Computed values

1. TaV2MoSi4 (Pmmm), at 4 GPa: DFT-PBEsol mean density of states in a window of roughly ±0.2 eV centred on E$_{F}$ 0.637 states/eV per atom
2. monoclinic W$_{2}$Mo$_{2}$Ru$_{3}$Rh (Pm, no. 6), -3.6% strain applied along the [100] axis: DFT-PBEsol mean density of states in a window of roughly ±0.2 eV centred on E$_{F}$ 0.809 states/eV per atom, elastic strain energy 20.54 meV/atom, σ$_{uniaxial}$ (tensile > 0) -11.69 GPa
3. PdTaNbS$_{6}$, isolated sheet: DFT (LDA) mean density of states in a window of roughly ±0.2 eV centred on E$_{F}$ 0.157 states/eV per atom
4. CaCu5-type LaCo$_{5}$ (P6/mmm, no. 191), +1.5% biaxial strain parallel to (0001): DFT-PBE mean density of states in a window of roughly ±0.2 eV centred on E$_{F}$ 1.713 states/eV per atom, spin polarisation in the vicinity of the Fermi level -81.16 %, largest atomic spin magnetic moment 1.536 μB, elastic strain energy 2.948 meV/atom, ⟨σ$_{∥}$⟩ (tension positive) 1.963 GPa; vs experimental value: unstrained LaCo5 (P6/mmm): ordered moment = 1.76 μB (for Co, 293 K, time-of-flight neutron powder diffraction)
5. tetragonal PtSn$_{2}$ (I4/mmm, no. 139), lattice parameters set to PtBi$_{2}$ values: PBE+D3(BJ) mean density of states in a window of roughly ±0.2 eV centred on E$_{F}$ 0.550 states/eV per atom, average electron speed at the Fermi level 7.652 10⁵ m/s
6. trigonal InAlCO (P3m1, no. 156): LAK (remark: doubtful: the average over energy may be far from the value at the Fermi level itself, and can even change the other way) mean density of states in a window of roughly ±0.2 eV centred on E$_{F}$ 0.080 states/eV per atom
7. tetragonal LaPdInO$_{4}$ (I4mm, no. 107), under an applied pressure of 16 GPa: optB88-vdW (remark: doubtful) mean density of states in a window of roughly ±0.2 eV centred on E$_{F}$ 0.077 states/eV per atom
8. tetragonal BaFe$_{2}$PbO$_{6}$ (P4/mmm, no. 123), lattice parameters set to SrFe$_{2}$PbO$_{6}$ values: AM05 mean density of states in a window of roughly ±0.2 eV centred on E$_{F}$ 0.241 states/eV per atom, spin polarisation in the vicinity of the Fermi level -7.91 %, largest atomic spin magnetic moment 2.911 μB
9. rhombohedral Nb$_{3}$N$_{2}$ (R$\bar{3}$m, no. 166), lattice parameters set to Hf$_{3}$N$_{2}$ values: DFT-PBE mean density of states in a window of roughly ±0.2 eV centred on E$_{F}$ 0.508 states/eV per atom
10. AuCuSn8 (C222): PBE+D3(BJ) mean density of states in a window of roughly ±0.2 eV centred on E$_{F}$ 0.431 states/eV per atom
11. tetragonal diiron boride (I4/mcm, no. 140): DFT-PBEsol mean density of states in a window of roughly ±0.2 eV centred on E$_{F}$ 0.840 states/eV per atom, spin polarisation in the vicinity of the Fermi level -11.56 %, largest atomic spin magnetic moment 1.681 μB; vs experimental value: ordered moment = 1.9 μB (tetragonal CuAl2-type, for Fe)
12. tetragonal ZrSnTe$_{4}$ (P$\bar{4}$m2, no. 115): DFT-PBEsol mean density of states in a window of roughly ±0.2 eV centred on E$_{F}$ 0.566 states/eV per atom
13. L12 Fe3Pt (Pm-3m): DFT-PBEsol mean density of states in a window of roughly ±0.2 eV centred on E$_{F}$ 1.096 states/eV per atom, average electron speed at the Fermi level 3.260 10⁵ m/s, spin polarisation in the vicinity of the Fermi level -47.20 %, G$_{H}$ 54.70 GPa, Young's modulus (Voigt–Reuss–Hill average) 150.2 GPa, stiffness matrix element C11 224.8 GPa
14. trigonal Pd$_{3}$TeSe$_{5}$ (P3m1, no. 156), lattice parameters set to Pt$_{3}$TeSe$_{5}$ values: PBE+D3(BJ) mean density of states in a window of roughly ±0.2 eV centred on E$_{F}$ 0.431 states/eV per atom
15. FeNiB (Fmmm), -1.5% biaxial strain in the (100) plane: RPBE mean density of states in a window of roughly ±0.2 eV centred on E$_{F}$ 0.743 states/eV per atom, spin polarisation in the vicinity of the Fermi level -18.80 %, largest atomic spin magnetic moment 1.811 μB
16. orthorhombic In$_{2}$Al$_{2}$N$_{3}$P (Pmm2, no. 25), +2.25% biaxial strain parallel to (001): WC mean density of states in a window of roughly ±0.2 eV centred on E$_{F}$ 0.066 states/eV per atom